[r²SCAN+SOC] YScAs(101) slab (P4/nmm, No. 129), 10.8 Å thick film: workfunction = 2.85 eV
[HSE06 hybrid DFT] pyrite-type GeN2: length of lattice vector a = 4.657 Å; vs lab value: a = 4.67 Å
[HSE06 hybrid DFT] SrSc2Te4 (P2_1/m, No. 11), tellurium-site chlorine (next to 3 Sc), 1 out of 16: calculated widest gap in the density of states around EF = 0.632 eV, calculated HOMO-LUMO gap = 0.000 eV
[DFT (PBEsol)] In5AlP2As4 (P3m1): formation energy from the elements = -0.21 eV per atom
[GAM] Ca2Pd4Ga3Sn (P-4m2, No. 115), neutral vacant gallium site (4-fold site), 30 atoms per supercell: density of states within about 0.4 eV of the Fermi energy = 0.500 states/eV per atom
[r2SCAN meta-GGA] ordered AlP0.25As0.25Sb0.5 (P3m1, No. 156): hole eff. mass (directional harmonic avg.) = 0.289 m₀
[r2SCAN meta-GGA] Sr2Pd3AlSi4 (P-4m2): length of lattice vector a = 4.224 Å, length of lattice vector c = 10.45 Å
[rVV10] GeF2 (P2_12_12_1, No. 19), germanium-site lead, 1 out of 8: energy of substitution = -0.90 eV
[DFT (PBEsol)] RbHgTlCl6 (P312, No. 149): K0 = 15 GPa
[PET-MAD-S 1.6 (machine-learned potential)] Mo2Si3C5 (Cm, No. 8), neutral vacant molybdenum site, 30-atom supercell, elemental reference states: formation enthalpy = 1.42 eV
[DFT-LDA] HfZr2O (Pnna), neutral Hf vacancy, 32-atom cell, from the pure elements (remark: doubtful: it includes the strain energy of another functional's geometry): formation enthalpy = 3.26 eV
[DFT (PBEsol)] V7CrC4O4 (Cm): V/N = 8.9 Å3/atom
[MACE-MPA-0 (machine-learned potential)] Pd7Cu5(100) slab (C2/m, No. 12), 10.8 Å thick film: surface energy γ = 1.49 J/m2
[r²SCAN+rVV10] VMo2NbSe8 (P-6m2, No. 187), neutral hydrogen at an interstitial site, 36 atoms per supercell: density of states within about 0.4 eV of the Fermi energy = 0.274 states/eV per atom, spin polarisation of the electronic states near the Fermi level = 0.02 %, total spin moment ms of the cell = 1.963 Bohr magnetons, highest spin moment of any atom = 0.632 Bohr magnetons
[PBEsol+D3(BJ)] AsSeCl, 2D slab (remark: doubtful): E_vac − E_VBM = 5.67 eV
[MACE-MPA-0 (machine-learned potential)] Y2O2Cl5 (Cmmm, No. 65): V/N = 26.7 Å3/atom
[DFT (PBEsol)] CoPtCu (P4mm, No. 99): transverse acoustic velocity vT in polycrystalline form = 2.400 km/s, Debye temperature ΘD from the average sound velocity = 346.5 K
[r2SCAN meta-GGA] Sc2MnS4 (C2/m, No. 12), manganese-site copper, 1 out of 4: total spin moment ms of the cell = 4.037 Bohr magnetons, highest spin moment of any atom = 4.350 Bohr magnetons
[DFT (PBEsol)] LaNiO6At (P312), neutral La interstitial, 27-atom cell, from the pure elements: formation enthalpy = -3.56 eV
[r2SCAN meta-GGA] Ti5Zn2Ga5 (C2/m, No. 12), titanium-site tantalum (next to 6 Ga, 2 Ti and 4 Zn), 10% Ta substitution: density of states within about 0.4 eV of the Fermi energy = 0.526 states/eV per atom
[WC] BaAuO2(11-20) slab (P6_3/mmc, No. 194), 10.5 Å thick film (remark: doubtful: it includes the strain energy of another functional's geometry): surface energy γ = 0.45 J/m2
[DFT (PBEsol)] K2ScTlCl6 (R3, No. 146), potassium-site barium (site 1 of 2), 1 out of 8: total spin moment ms of the cell = 1 Bohr magnetons, highest spin moment of any atom = 0.179 Bohr magnetons
[DFT-LDA] TaWS3Se (Cm, No. 8), 2D slab, N = 3 layers (remark: doubtful): workfunction = 6.08 eV
[HSE06 hybrid DFT] ZrTa3C4 (I4/mmm, No. 139), neutral zirconium on the tantalum site (site 2 of 2), 40-atom supercell, elemental reference states (remark: doubtful: it includes the strain energy of another functional's geometry): formation enthalpy = -0.85 eV